LiSrAs (Pnma): theory against experiment

### Volume
| source | value | notes |
|---|---|---|
| measured | 23.13 Å³/atom | 295 K, diffraction |
| optB86b-vdW | 22.83 Å³/atom | calculated |
| DFT-PBEsol | 22.5 Å³/atom | calculated |
| HSE06+D3 | 21.44 Å³/atom | calculated |
| PET-OMAD-S (machine-learned potential) | 22.52 Å³/atom | calculated |
| r2SCAN+rVV10 | 22.9 Å³/atom | calculated |
| WC | 22.78 Å³/atom | calculated |
| DFT-HSE06 | 23.13 Å³/atom | calculated |
| DFT-r2SCAN | 23.21 Å³/atom | calculated |
| MACE-MPA-0 (machine-learned potential) | 23.31 Å³/atom | calculated |
| DFT-PBE | 23.46 Å³/atom | calculated |
| vdW-DF-cx | 22.77 Å³/atom | calculated |
| r2SCANh | 23.18 Å³/atom | calculated |